First-principles data

1. Rh2NiCu4 [I4/mmm, tetragonal]: GGA-PBEsol (remark: without LO-TO splitting) highest optical phonon frequency at Γ 319 cm-1
2. BaYF5 [P4/mmm], -0.75% biaxial strain in the (001) plane: r²SCAN (remark: without LO-TO splitting) highest optical phonon frequency at Γ 437 cm-1
3. Ag2ScF5 [Immm, orthorhombic], under an applied pressure of 1.5 GPa: GGA-PBEsol volume per atom 13.9 Å^3/atom
4. MgZn2S3 [I-4m2, tetragonal], +0.75% [001]/[110] shear strain: mBJ calculated band gap Eg 4.03 eV
5. Pd2CuIn [I4/mmm, tetragonal]: GGA-PBEsol softest optical mode frequency at q = 0 (negative if unstable) 124.0 cm-1, phonon contribution to the basal-plane electrical resistivity at 300 K 4.481 μΩ·cm, 300 K lattice-scattering resistivity along c 2.338 μΩ·cm, λ 0.137, electronic mean free path at T = 300 K 33.55 nm
6. wurtzite cadmium selenide [P63mc, hexagonal], under an applied pressure of 6 GPa: GGA-PBEsol bulk modulus 79 GPa; vs measured: CdSe (P63mc) at ambient pressure: bulk modulus = 55 GPa
7. TaMoRu3Ir3 [P-6m2, hexagonal]: GGA-PBEsol near-Fermi-level density of states (DOS, window half-width ≈ 0.2 eV) 0.782 states/eV per atom, G_Hill 195.3 GPa, modulus of elasticity (Hill average) 492.0 GPa, C11 599.7 GPa, C12 212.3 GPa, C13 197.1 GPa
8. Au2HPS4 [P1, triclinic], in the unit cell of Ag2HPS4: GGA-PBEsol (remark: without LO-TO splitting) highest optical phonon frequency at Γ 2124 cm-1
9. Lu2Ru3Pt [R-3m]: GGA-PBEsol near-Fermi-level density of states (DOS, window half-width ≈ 0.2 eV) 0.739 states/eV per atom, G_Hill 74.77 GPa, modulus of elasticity (Hill average) 199.2 GPa, C11 301.6 GPa, C12 182.5 GPa, C13 122.9 GPa
10. La5YAu4Ag2 [I4mm]: AM05 near-Fermi-level density of states (DOS, window half-width ≈ 0.4 eV) 0.958 states/eV per atom
11. Zr4WCr [P4/mmm, tetragonal], in the unit cell of Ta4WCr: LAK (remark: doubtful) total magnetic moment per atom 0.16 Bohr magnetons per atom
12. K2AgOBr [P4/mmm, tetragonal]: DFT-LDA E_f -1.39 eV per atom
13. MgGa2PbN4 [I-42m, tetragonal]: TASK calculated direct band gap 1.335 eV
14. FePd2Cu [P4/mmm, tetragonal], +0.75% [001] uniaxial strain: HISS (remark: doubtful: it relaxed to a cell whose proportions differ from the given one's by over 8%) volume per atom 14.3 Å^3/atom
15. Ag3AuCu2Sn2 [Amm2, orthorhombic]: SevenNet-0 (machine-learned potential) E_f 0.01 eV per atom
16. L21 MnFe2Si: HSE (remark: doubtful) volume per atom 12.4 Å^3/atom; vs measured: volume = 10.92 Å³/atom (diffraction)